{"formula": "Ti2NF2I", "sg": "Pmmm", "case": "on the lattice of Ti2NF2Br", "xc": "DFT-PBEsol", "density of electronic states g(E) within roughly 0.2 eV on either side of the Fermi level [states/eV per atom]": 0.340}
{"formula": "NaCl-type YSb", "xc": "DFT (LDA)", "V/N [Å^3/atom]": 27.8, "measured": "volume 29.28 Å³/atom (diffraction)"}
{"formula": "Na2CaNI", "sg": "P4/mmm", "xc": "LAK", "enthalpy of formation [eV atom⁻¹]": -0.76}
{"formula": "WMoS4", "case": "ultrathin sheet, isotropic in-plane strain of +0.5%", "xc": "DFT-PBE", "lowest ω_opt(Γ) (< 0 if imaginary) [cm^-1]": 139.7}
{"formula": "InAlO3", "case": "ultrathin sheet", "xc": "HSEsol", "theoretical band-gap energy [eV]": 1.97}
{"formula": "Ta6CAsN4", "sg": "Pm", "case": "under uniaxial strain of +2% in the [100] direction", "xc": "revPBE", "density of electronic states g(E) within roughly 0.4 eV on either side of the Fermi level [states/eV per atom]": 0.207}
{"formula": "3C-SiC", "sg": "F-43m", "case": "+2% biaxial strain in the (001) plane", "xc": "PET-OMat-S (machine-learned potential)", "remark": "without LO-TO splitting", "top zone-centre optical mode [cm^-1]": 754, "measured": "unstrained SiC (3C (zinc blende), F-43m): highest zone-centre phonon 797.5 cm⁻¹ (292 K, FTIR reflectance)"}
{"formula": "TiPb3O6", "sg": "P4/mmm", "xc": "RPBE", "harmonic average of the effective mass of holes over crystal directions [m0]": 0.567}
{"formula": "Ta3NbO10", "sg": "Amm2", "xc": "PET-OMat-S (machine-learned potential)", "V/N [Å^3/atom]": 17.8}
{"formula": "Hf6AlBSb", "sg": "P-6", "case": "on the lattice of Ti6AlBSb", "xc": "DFT-PBEsol", "density of electronic states g(E) within roughly 0.2 eV on either side of the Fermi level [states/eV per atom]": 0.621}
{"formula": "In2AlP2Sb", "sg": "Imm2", "xc": "PET-OMAD-S (machine-learned potential)", "remark": "without LO-TO splitting", "top zone-centre optical mode [cm^-1]": 374}
{"formula": "CsTlI2", "sg": "P-3m1", "xc": "PET-MAD-S 1.6 (machine-learned potential)", "bulk modulus B0 [GPa]": 12}
{"formula": "Sb3GaAs4", "sg": "P3m1", "case": "at 2 GPa", "xc": "DFT-PBEsol", "density of electronic states g(E) within roughly 0.2 eV on either side of the Fermi level [states/eV per atom]": 0.325}
{"formula": "Al4As3Sb", "sg": "Cm", "case": "ε_biax = +4.5% in the (010) plane", "xc": "DFT (LDA)", "harmonic average of the effective mass of holes over crystal directions [m0]": 0.179, "E(ε) − E(0) [meV/atom]": 41.36, "average in-plane stress (tensile positive) [GPa]": 5.882}
{"formula": "Hf3N4", "sg": "I-43d", "xc": "DFT-PBEsol", "V/N [Å^3/atom]": 15.3}
{"formula": "PdAg3", "sg": "I4/mmm", "case": "uniaxial ε_[001] = +3%, ε⊥ = 0", "xc": "DFT-PBE", "⟨dNN⟩ [Å]": 2.914, "shortest Ag–neighbor distance in the first coordination shell [Å]": 2.914, "maximum first-shell bond length around silver [Å]": 2.924}